According to N12, SnSi3S8 [C2, #5] has an E_f of -0.56 eV per atom.
According to rVV10, C14H12O8S4 [P-1, #2] (-2% (001) biaxial strain) has a reciprocal of the direction-averaged inverse hole effective mass of 2.034 m_0.
At the r²SCAN level, Zn2Cd2MgO5 [P1, #1] (-1% (001) biaxial strain) shows a calculated minimum direct energy gap of 0.871 eV.
At the GGA-PBEsol level, β-cesium lead bromide (+2.4% (001) biaxial strain) shows a volume per atom of 40.7 Å3/atom. Experiment gives unstrained CsPbBr3 (Pnma) a volume of 39.83 Å³/atom (diffraction).
According to r²SCAN, Al3Ga2InAs6 [P3m1, #156] (+1.6% [11-20] uniaxial strain) has a volume per atom of 23.9 Å3/atom.
According to r²SCAN, BaCaTi2O6 [Cm] has a volume per atom of 12.2 Å3/atom.
At the r²SCAN level, NbCrPt14 [P-1] shows a total magnetic moment per atom of 0.15 Bohr magnetons per atom.
According to TPSSh, MnAt2 [C2/m, #12] has a calculated band gap of 2.42 eV.